Computed values

| Crystal | Symmetry | Method | Result | lab value |
|---|---|---|---|---|
| Nb-Al compound Nb5Al | C2/m | r²SCAN | volume 18 Å³/atom | - |
| BaSiN2(010) [Cmce] on a silica(10-10) [P3_221] substrate | - | r2SCAN+rVV10 | shortest distance across 2.47 Å | - |
| titanium nitride (100) [Fm-3m] on a lanthanum oxychloride (001) [P4/nmm] substrate | - | r2SCAN+rVV10 | shortest distance across 2.72 Å; interface dipole -0.161 eV | - |
| lead selenide (110) [Fm-3m] on top of silica(01-11) [P3_221] | - | r2SCAN+rVV10 with HSE06 band edges | valence offset (film less substrate) 3.65 eV; conduction offset (film less substrate) -3.90 eV | - |
| Sc(0001) on C-ended Ti3AlC(111) (antiperovskite structure) | - | r2SCAN+rVV10 | work of separation 4.11 J/m²; work of adhesion (at most twice the metal's surface energy) 3.00 J/m²; contact angle 0 degrees; spacing 1.27 Å | - |
| Fd-3m LaRu2(111) on Fm-3m Al(111) | - | r2SCAN+rVV10 | work of separation 3.25 J/m²; shortest distance across 2.46 Å; contact potential -1.23 eV | - |
| zirconium tritelluride (001) [P2_1/m] on an aluminum diboride (0001) [P6/mmm] substrate | - | r2SCAN+rVV10 | work of separation 0.425 J/m²; shortest distance across 3.37 Å; contact potential -1.26 eV | - |
| Mn-Co-Ni-Sn compound MnCoNiSn | P4/nmm | r²SCAN | magnetic moment 1.3 μB/atom | MnCoNiSn (F-43m): saturation moment per atom 1.2 μB (5 K, magnetisation isotherm to 50 kOe) |
| platinum ditelluride monolayer/titanium nitride (100) interface | - | r2SCAN+rVV10 | unrelaxed work of separation 0.800 J/m²; spacing 3.01 Å; work function of the contact 2.86 eV; change of vacuum level on adding the sheet 1.48 eV | - |
| disilicon dinitride oxide (110) [Cmc2_1] on a gallium fluoride (01-12) [R-3c] substrate | - | r2SCAN+rVV10 | work of separation 1.86 J/m²; shortest distance across 1.67 Å; interface dipole -2.25 eV | - |
| platinum disulfide/tin monosulfide van der Waals heterostructure | - | r2SCAN+rVV10 | binding energy 19.8 meV/Å²; spacing 3.19 Å; interface dipole 0.398 eV | - |
| Ag2BaGeS4(001) [I-42m] on a hafnium oxide (001) [P4_2/nmc] substrate | - | r2SCAN+rVV10 | work of separation 0.719 J/m²; shortest distance across 2.65 Å; interface dipole -0.505 eV | - |